Calculated properties

monoclinic ZrTeSe₄ (space group C2/m), biaxially strained by +1.5% in the (100) plane
functional: HSE06+D3
volume: 27.7 Å^3/atom

orthorhombic Ti₃VN₄ (space group Cmmm)
functional: GFN1-xTB (tight binding)
lowest zone-center optical phonon frequency (negative if imaginary): 24.52 cm-1

PdV2Se6 (space group C2/m)
functional: rev-vdW-DF2
ΔEf: -0.55 eV atom⁻¹

monoclinic Ba₂Ir₃O₈ (space group C2/m), under biaxial strain of +2.4% in the (001) plane, other dimensions fixed
functional: r²SCAN
remark: doubtful: the average over energy may be far from the value at the Fermi level itself, and can even change the other way
D(E) averaged from about 0.4 eV below to about 0.4 eV above EF: 0.454 states/eV per atom

orthorhombic Au₆Pd₂Sn₃Sb (space group Pmm2)
functional: vdW-DF-cx
remark: doubtful: it includes the strain energy of another functional's geometry
ΔEf: 0.14 eV atom⁻¹

rhombohedral Sn₇C₂Si₅ (space group R3m)
functional: GGA-PBEsol
volume: 23.6 Å^3/atom

trigonal LiNiO₆I (space group P312)
functional: HSE
average electron effective mass: 2.17 m_0

rock-salt NaCl (space group Fm-3m)
functional: GGA-PBEsol
low-frequency dielectric constant: 6.0
experiment: static permittivity = 5.43 (4.2 K)

monoclinic Na₂AuCuSe₂ (space group C2/m)
functional: HSE
calculated Eg: 1.37 eV

cubic Cr₆WSi (space group Pm-3)
functional: r²SCAN
Hill-averaged Poisson ratio: 0.313
polycrystalline P-wave velocity: 6.804 km s⁻¹
speed of sound (shear waves, polycrystal): 3.553 km s⁻¹
ΘD (elastic): 515.2 K

Ir4Cu3Al (space group I4/mmm)
functional: DFT-LDA
remark: doubtful: it includes the strain energy of another functional's geometry
ΔEf: 0.02 eV atom⁻¹

trigonal Sn₂VMo₂Se₁₀ (space group P-3m1), in the unit cell of Sn₂VMo₂S₁₀
functional: TM
magnetization M: 0.08 μ_B/atom

hexagonal La₂O₃ (space group P-3m1)
functional: GGA-PBEsol
low-frequency dielectric constant: 26.2
experiment: static permittivity = 30 (approximate)

trigonal InAl₅As₃Sb₃ (space group P3m1)
functional: HSE
ΔEf: -0.38 eV atom⁻¹

rhombohedral Ag₃Ru₄ (space group R-3m), biaxially strained by -1% in the (0001) plane
functional: TM
D(E) averaged from about 0.2 eV below to about 0.2 eV above EF: 0.988 states/eV per atom

cubic Nb₄Mn₄Ni₄Tl₃Ga (space group P-43m)
functional: r²SCAN
remark: not the ground state
D(E) averaged from about 0.4 eV below to about 0.4 eV above EF: 0.932 states/eV per atom
spin polarization ratio near the Fermi energy: -50.15 %
highest spin moment of any atom: 3.380 μ_B

BaSr3Y2O6 (space group C2)
functional: GGA-PBEsol
D(E) averaged from about 0.4 eV below to about 0.4 eV above EF: 0.233 states/eV per atom

tetragonal Ta₃Hf₄ (space group I4/mmm)
functional: DFT-LDA
D(E) averaged from about 0.2 eV below to about 0.2 eV above EF: 1.667 states/eV per atom

orthorhombic NiIn₅ (space group Pmma)
functional: MACE-MPA-0 (machine-learned potential)
bulk modulus B: 48 GPa

orthorhombic Al₂B₂NAs₃ (space group Amm2), in the unit cell of Ga₂B₂NAs₃
functional: GGA-PBEsol
D(E) averaged from about 0.2 eV below to about 0.2 eV above EF: 0.163 states/eV per atom

trigonal Rh₂Al₃ (space group P-3m1)
functional: LAK
D(E) averaged from about 0.2 eV below to about 0.2 eV above EF: 0.560 states/eV per atom
E − E(I4/mmm): 72.24 meV atom⁻¹

monoclinic SOCl₂ (space group P2₁/c)
functional: rev-vdW-DF2
volume: 23.1 Å^3/atom

tetragonal Rb₂VBr₅ (space group I4mm), -1.6% axial strain in the [001] direction
functional: mBEEF
spin polarization ratio near the Fermi energy: 100 %
highest spin moment of any atom: 2.065 μ_B

monoclinic C₆H₆S₆ (space group P2₁/c), +1.6% axial strain in the [010] direction
functional: HSE06+D3
calculated Eg: 3.55 eV